MgSiAsP [I2<sub>1</sub>2<sub>1</sub>2<sub>1</sub>, no. 24] | r2SCAN+rVV10 | magnetic moment: 0.00 μB/atom
SrZrO3 [Imma] | DFT (r2SCAN) | energy cost of O<sub>2</sub> loss: 11.93 eV per molecule | first-stage gravimetric O<sub>2</sub> release capacity: 18.8 %
HfTa<sub>2</sub>V<sub>6</sub> [I4<sub>1</sub>/amd, no. 141] | DFT (PBE) | compression modulus: 177 GPa
LaPt<sub>2</sub>Be [Cmcm, no. 63] | DFT (r2SCAN) | magnetic moment: 0.00 μB/atom
Ba2EuSbO6 [R-3] | DFT (r2SCAN) | mean atomic volume: 15.4 Å³ per atom [observed: Ba2EuSbO6 (Fm-3m): volume = 15.29 Å³/atom (diffraction)]
LiCaAlAs₂ [P3m1] | AFQMC on cohesion (against r2SCAN) | AFQMC correction to E<sub>coh</sub>: -0.04 eV per atom
MoN [R-3m] | DFT (r2SCAN) | mass density: 9.09 g/cc | atomisation energy per atom: 5.63 eV per atom | density of states at the Fermi level: 0.56 per eV per atom [observed: MoN (hexagonal): density = 9.2 g/cm³ (298 K)]
Ag<sub>4</sub>P<sub>2</sub>O<sub>7</sub> [Fmm2, no. 42] | PET-MAD, harmonic (on a structure that the potential relaxed and DFT didn't) | wavenumber of the lowest-lying q = 0 optical phonon computed with an ML potential (negative for an unstable mode): -7 1/cm | ω<sub>max</sub>(Γ) (MLIP, no LO-TO splitting): 1039 1/cm | lowest phonon frequency at cell-doubling wavevectors from a machine-learning potential (negative if imaginary): -19 1/cm | most negative phonon frequency (MLIP, 0 if no imaginary modes): -19 1/cm | highest phonon frequency from a machine-learned interatomic potential: 1091 1/cm
cristobalite-type boron phosphate [I-4, no. 82] | GW (G₀W₀@r2SCAN) | calculated band gap: 11.26 eV
ZrPdAgIn [F-43m, no. 216] | DFT (r2SCAN) | compression modulus: 134 GPa
SiH<sub>5</sub>F<sub>3</sub> [P1, no. 1] | r2SCAN+D3 | formation enthalpy: -1.17 eV per atom
RbBiO2 [C2/c] | hybrid DFT (HSE06) | calculated band gap: 3.05 eV
Cs2AgF6 [I4/mmm] | DFT (r2SCAN) | energy cost of F<sub>2</sub> loss: 2.03 eV per molecule | first-stage gravimetric F<sub>2</sub> release capacity: 7.8 %
RuBe<sub>2</sub> [P-62m, no. 189], nonmagnetic calculation | DFT (r2SCAN) | modulus of rigidity: 137 GPa | modulus of elasticity: 337 GPa
YCdSn [P6<sub>3</sub>/mmc, no. 194] | DFT (r2SCAN) | formation enthalpy: -0.58 eV per atom
Mn<sub>2</sub>TaO<sub>6</sub> [P4<sub>2</sub>/mnm, no. 136] | DFT (PBE) | largest local moment: 2.48 μB | saturation magnetization: 0.00 T | absolute DOS spin polarization at E<sub>F</sub>: 0.0 % | energy gain of the FM state over the most stable alternative spin configuration: -93 meV per magnetic atom
Mg<sub>5</sub>AsN<sub>2</sub>I [P4/mmm, no. 123] | DFT (PBE) | mass density: 3.58 g/cc | energy relative to competing phases: 143 meV per atom | atomisation energy per atom: 3.13 eV per atom
salesite (basic copper iodate) | a study of an altermagnet's splitting in HSE06 (with r2SCAN's k-mesh correction) (remark: from a coarse k-mesh) | HSE06-calculated average altermagnetic (AM) splitting of opposite-spin bands: 0.018 eV
Be<sub>5</sub>Al [F-43m, no. 216] | DFT (PBE) | modulus of rigidity: 71 GPa | modulus of elasticity: 176 GPa
Li<sub>4</sub>Ta<sub>2</sub>O<sub>7</sub> [I4/mmm, no. 139] | DFT (r2SCAN) | mass density: 5.82 g/cc | atomisation energy per atom: 5.97 eV per atom
α-vanadium(V) oxide | r2SCAN+U | mass density: 3.38 g/cc | energy relative to competing phases: 8 meV per atom [observed: density = 3.357 g/cm³ (rhombic, 291 K)]
PrHCl<sub>2</sub> [P6<sub>3</sub>/mmc, no. 194] | optB86b-vdW (remark: 4f moments left out) | magnetic moment: 0.00 μB/atom
AgFeSe<sub>2</sub> [Pmc2<sub>1</sub>, no. 26] | DFT (r2SCAN) | mass density: 5.56 g/cc | atomisation energy per atom: 3.46 eV per atom
BaPtP [P-6m2, no. 187] | DFT (r2SCAN) | magnetic moment: 0.00 μB/atom